Calculated properties

HSE06 predicts that monoclinic Cd2MgTe3 (space group No. 9) has a calculated smallest valence-to-conduction band separation at the same k-point of 2.08 eV and a calculated E_gap with SO coupling of 1.79 eV.
HSE06 gives orthorhombic TaAgCs2S4 (space group No. 70) a calculated smallest valence-to-conduction band separation at the same k-point of 3.64 eV.
HSEsol predicts that tetragonal Sn2TiO4 (space group No. 135) has a calculated smallest valence-to-conduction band separation at the same k-point of 1.92 eV, a calculated E_gap with SO coupling of 1.88 eV, a crystallographic density D_x of 5.56 g/cm³ and a formation energy ΔE_cp relative to the most competing phases of 45 meV atom⁻¹. Experiment gives Sn2TiO4 (P42/mbc) a band gap of 1.5 eV (powder, surface photovoltage spectroscopy) and an optical gap of 1.5 eV (roughly, the onset of the photovoltage, at an unstated temperature, by surface photovoltage spectroscopy, on a powder).
HSE06 gives Zn2AlO2N (space group Cmc21) a calculated smallest valence-to-conduction band separation at the same k-point of 3.34 eV.
HSE06 gives orthorhombic Mo3Lu2O12 a calculated smallest valence-to-conduction band separation at the same k-point of 5.55 eV and a calculated E_gap with SO coupling of 5.48 eV.
r2SCAN gives orthorhombic UK2OS3 (space group No. 62) a calculated smallest valence-to-conduction band separation at the same k-point of 1.12 eV and a calculated E_gap with SO coupling of 0.77 eV.
PBE0 predicts that itsiite (CaBa2Si4B2O14) has a calculated smallest valence-to-conduction band separation at the same k-point of 7.44 eV, a crystallographic density D_x of 3.62 g/cm³ and a formation energy ΔE_cp relative to the most competing phases of -16 meV atom⁻¹.
HSE06 predicts that beta-Ga2O3 has a calculated smallest valence-to-conduction band separation at the same k-point of 4.20 eV and a calculated E_gap with SO coupling of 4.18 eV. Experimentally, it has a smallest direct gap of 4.9 eV (β, ARPES) and a band gap of 4.85 eV (β).
HSE06 gives rhombohedral Sn3Bi2Te6 (space group No. 166) a calculated smallest valence-to-conduction band separation at the same k-point of 0.56 eV.
HSE06+D3 predicts that trigonal Zn2CaAs2 (space group No. 164) has a calculated smallest valence-to-conduction band separation at the same k-point of 1.38 eV, a calculated E_gap with SO coupling of 1.17 eV, a crystallographic density D_x of 5.34 g/cm³ and a formation energy ΔE_cp relative to the most competing phases of -103 meV atom⁻¹. In the lab, it shows a density of 5.06 g/cm³ (CaAl2Si2 type, X-ray density, X-ray diffraction).
HSE06 predicts that tetragonal MgK2GeTe4 (space group No. 121) has a calculated smallest valence-to-conduction band separation at the same k-point of 1.31 eV and a calculated E_gap with SO coupling of 1.08 eV.
HSE06 gives rhombohedral Cd3ClF5 (space group No. 166) a calculated smallest valence-to-conduction band separation at the same k-point of 3.87 eV.